First-principles data

SnSiGe2 [P-4m2] was studied in HSE03 (remark: doubtful: the step to a band edge, which was taken from another method's bands, may not hold here), where its calculated smallest valence-to-conduction band gap at the same k-point equals 0.549 eV.
HgPbSTe [P3m1] was studied in MACE-MPA-0 (machine-learned potential), where its C44 equals 5.63 GPa.
Within GGA-PBEsol, NbW3O8 [Cmmm] (+3% uniaxial strain along [001]) (remark: doubtful: the cells may differ in a second way, such as a distortion that only some of them made, so their differences needn't come from the stated change) is found to have a N(E) within ~0.4 eV of EF of 0.397 states/eV per atom, an energy difference ΔE with respect to the unstrained lattice of 35.73 meV atom⁻¹ and a σ_uniaxial (tensile > 0) of 9.838 GPa.
cubic SrMnO₃ (strontium manganese trioxide) [Pm3̄m, No. 221] (at 4.5 GPa) was studied in HSE, where its calculated VBM–CBM gap equals 0.63 eV. Experimentally, SrMnO3 (4H hexagonal perovskite, P63/mmc) has a band gap of 2.5 eV (film, UV-Vis transmission).
Within GGA-PBEsol, trigonal C₃HfNbTa [P3m1, No. 156] is found to have a N(E) within ~0.2 eV of EF of 0.281 states/eV per atom.
MnP-type nickel monosilicide (at 20 GPa) was studied in PET-OMAD-S (machine-learned potential), where its average volume per atom equals 10.7 A^3/atom. Measurements on NiSi (Pnma) at ambient pressure find a volume of 12.10 Å³/atom (diffraction).
orthorhombic Bi (elemental bismuth) [Pmma, No. 51] was studied in GGA-PBEsol (remark: doubtful), where its N(E) within ~0.4 eV of EF equals 0.545 states/eV per atom.
Within GGA-PBE, 21R-SiC [R3m] (-3% uniaxial strain along [1-100]) is found to have a calculated smallest valence-to-conduction band gap at the same k-point of 2.865 eV. As measured, unstrained SiC (cubic, F-43m) has a smallest direct gap of 6.0 eV (300 K).